| Crystal | Symmetry | System | experiment | Theory | Remark | Result |
|---|---|---|---|---|---|---|
| α-SnO | P4/nmm | neutral Sn vacancy, under +0.5% of biaxial strain in the (001) plane, 32-atom cell | - | optB86b-vdW | - | density of states within about 0.4 eV of the Fermi level 0.128 states/eV per atom |
| intermetallic Ti₅Nb | Cm, No. 8 | - | - | PBE | - | formation energy 0.05 eV/atom |
| As2 Ga3 N1 | Imm2, No. 44 | (100) facet, film thickness 3.8 Å | - | r2SCAN | - | electron affinity 3.50 eV |
| C1 Ge1 Si4 | Imm2, No. 44 | (010) facet, film thickness 7.3 Å | - | PBEsol | - | theoretical band gap 0.00 eV |
| C2 Ge1 Si2 Sn1 | Cm, No. 8 | (010) facet, film thickness 3.4 Å | - | PBEsol | - | surface energy 0.94 J/m2 |
| Bi1 Ga2 Sb1 | R3m, No. 160 | (112̄0) facet, film thickness 6.7 Å | - | PBE | - | mean distance to the nearest neighbour 2.716 Å; distance between the film's outermost nuclei 5.103 Å; shortest distance between two atoms 2.684 Å |
| FeGaF₅ (iron gallium fluoride) | C2/m, No. 12 | - | - | LDA | - | volume 12.2 Å³/atom |
| Ge1 Si5 | P2/m, No. 10 | point defect As_Ge, 1/4 substitution | - | LDA | - | theoretical widest gap near the Fermi level 0.239 eV; theoretical gap between filled and empty levels 0.000 eV |
| silicon carbide | R3̄m, No. 166 | (112̄0) facet, film thickness 7.7 Å | SiC (hexagonal, P63mc): mean surface energy 3 J/m² | non-SCC DFTB (tight binding) | - | surface energy 2.37 J/m2 |
| AlB2-type manganese diboride | P6/mmm, No. 191 | point defect Ti_Mn, 1/8 substitution | - | PBE | - | density of states within about 0.4 eV of the Fermi level 0.326 states/eV per atom; spin polarisation near the Fermi level -12.01 %; net spin moment of the cell 2.87 μB; largest spin moment on one atom 2.340 μB |
| Ga4 S5 Se1 | P1, No. 1 | - | - | PET-MAD-S 1.6+D3(BJ) (machine-learned potential) | - | formation energy -0.86 eV/atom |
| α-Sr2VO4 | I4/mmm | (001) surface, 19.1 Å film | - | PBE | - | mean distance to the nearest neighbour 2.123 Å; distance between the film's outermost nuclei 16.77 Å; shortest distance between two atoms 1.915 Å |
| CdZnSSe | R3m | (11-20) surface, 10.0 Å film | - | PBE | - | electron affinity 3.99 eV |
| MoReS2Te2 | Imm2 | In substituting for Re, 1 in 4 | - | r2SCAN | - | density of states within about 0.4 eV of the Fermi level 0.368 states/eV per atom |
| Mo₃WS₈ (molybdenum tungsten sulfide) | Imm2, No. 44 | - | - | rVV10 | - | theoretical widest gap near the Fermi level 0.843 eV; theoretical gap between filled and empty levels 0.843 eV |
| Pb3S2Se | C2/m | - | - | PET-MAD-S 1.6 (machine-learned potential) | without LO-TO splitting | highest zone-center phonon 218 cm-1 |
| CsCl-type MgSc | - | (110) facet, film thickness 12.6 Å | - | RPBE | doubtful: it includes the strain energy of another functional's geometry | surface energy 1.01 J/m2 |
| AuInSn2 | P4/mmm | (110) surface, 9.7 Å film | - | PBEsol | doubtful | density of states within about 0.2 eV of the Fermi level 0.454 states/eV per atom |
| As2Te3 | C2/m | sheet, 2 layers | - | LDA | - | ionization potential 4.98 eV |
| Sb4 Se3 Te3 | Cm, No. 8 | - | Sb2Se1.5Te1.5 (alloy): optical gap 0.09 eV (optical properties) | rSCAN | - | theoretical band gap 0.00 eV |
| molybdenum disulphide | - | point defect V_Mo⁰ in a sheet, with +1.5% equibiaxial in-plane strain applied to a 36-atom cell | - | HSE06@PBE | - | ionization potential 6.10 eV |
| Si3C2Ge | P21 | neutral Li interstitial, 24-atom cell, from the pure elements | - | PET-OMat-S (machine-learned potential) | - | formation energy 1.17 eV |
| TaVO₅ (tantalum vanadium oxide) | P2₁/m, No. 11 | (010) facet, film thickness 7.5 Å | - | PET-MAD-S 1.6 (machine-learned potential) | - | surface energy 0.58 J/m2 |
| wurtzite boron nitride | - | (112̄0) facet, film thickness 10.2 Å | - | CHGNet 0.3.0 (machine-learned potential) | - | surface energy 1.23 J/m2 |
| NaLi₅P₂ (sodium lithium phosphide) | P3m1, No. 156 | (112̄0) facet, film thickness 8.6 Å | - | LDA | doubtful: it includes the strain energy of another functional's geometry | surface energy 0.71 J/m2 |
| Pt2Se3S | - | sheet | - | HSE06@PBE | - | electron affinity 4.22 eV |
| Zn3S2Se | Imm2 | (010) surface, 17.3 Å film | - | PBEsol | - | electron affinity 3.88 eV |
| Ga2 Ge1 Mg1 N4 | I4̄, No. 82 | - | - | PBEsol | - | lattice constant a 4.504 Å; lattice constant c 9.098 Å |
| diyttrium carbide electride | - | (112̄0) facet, film thickness 7.2 Å | - | PBE | - | density of states within about 0.2 eV of the Fermi level 0.893 states/eV per atom |
| Mg₂CdZnS₄ (magnesium cadmium zinc sulfide) | Pm, No. 6 | point defect P_S (next to 3 Mg and 1 Zn), 1/16 substitution | - | PW91 | - | largest spin moment on one atom 0.582 μB |
| NbMoS₄ (niobium molybdenum sulfide) | Cm, No. 8 | - | - | r²SCAN+rVV10 | doubtful | density of states within about 0.4 eV of the Fermi level 0.411 states/eV per atom |
| AlScO₃ (aluminum scandium oxide) | C2/m, No. 12 | - | AlScO3 (Pnma): volume 9.30 Å³/atom (293 K, diffraction) | SevenNet-l3i5 (machine-learned potential) | - | volume 10.7 Å³/atom |